Simulation summary

According to r2SCAN+rVV10, K2NaNpBr6 (P2_1/c) has a volume of 33 Å³/atom. At the r2SCAN+U level, Ra3Fe2CmO9 (P-3m1) shows a volume of 14 Å³/atom. At the DFT-r2SCAN level, MgAu8Ge2 (C2/m) shows a volume of 18 Å³/atom. At the DFT-r2SCAN level, Ta4FeRh (P4/mcc) shows a volume of 16 Å³/atom. According to r2SCAN+rVV10, BaAg2RuCl8 (P-1) has a volume of 24 Å³/atom. At the DFT-r2SCAN level, VNiIr2 (R-3m) shows a volume of 13 Å³/atom. According to DFT-r2SCAN, Ba2AgSi3 (Fmmm) has a volume of 27 Å³/atom. As measured, Ba2AgSi3 (Fddd) has a volume of 26.30 Å³/atom (diffraction). At the DFT-r2SCAN level, Hf3NbRh2 (P4/mmm) shows a volume of 18 Å³/atom. According to DFT-r2SCAN, FeZnGe (Pmmm) has a volume of 16 Å³/atom. At the r2SCAN+rVV10 level, C6H11NO3 (P2_1) shows a volume of 8 Å³/atom. When C6H11NO3 (P21) is measured, the volume is 8.02 Å³/atom (120 K, diffraction). At the r2SCAN+rVV10 level, CsRbSiTe2S (C2/m) shows a volume of 39 Å³/atom. At the DFT-r2SCAN level, Pt9Si2Sb (P4/mmm) shows a volume of 15 Å³/atom. According to r2SCAN+rVV10, CuC4N2H4Cl2 (C2/m) has a volume of 11 Å³/atom. Experimentally, it has a volume of 11.75 Å³/atom (295 K, diffraction). At the r2SCAN+rVV10 level, C6H6CdINO3 (P-1) shows a volume of 13 Å³/atom. Measurements on C6H6CdINO3 (P-1) find a volume of 13.09 Å³/atom (296 K, diffraction). According to DFT-r2SCAN, La2PdCu3As4 (P-4m2) has a volume of 19 Å³/atom. According to DFT-r2SCAN, Y2Cu5Ga5 (Pmmm) has a volume of 16 Å³/atom. At the r2SCAN+rVV10 level, ordered Sr2.5Ca2.5Sb3 (Amm2) shows a volume of 33 Å³/atom. According to r2SCAN+rVV10, Ba2NiCu (R3m) has a volume of 33 Å³/atom. According to r2SCAN+rVV10, C18H12BeN2O2S2 (Aea2) has a volume of 11 Å³/atom. At the DFT-r2SCAN level, YPtP (P63/mmc) shows a volume of 19 Å³/atom. According to DFT-r2SCAN, RbKHgF6 (P3m1) has a volume of 16 Å³/atom. According to DFT-r2SCAN, La2NiPt4Si3 (P-4m2) has a volume of 18 Å³/atom. According to r2SCAN+U, LaY3Mo4O14 (P-1) has a volume of 13 Å³/atom. According to r2SCAN+rVV10, C7H6BNO2 (Fdd2) has a volume of 9 Å³/atom.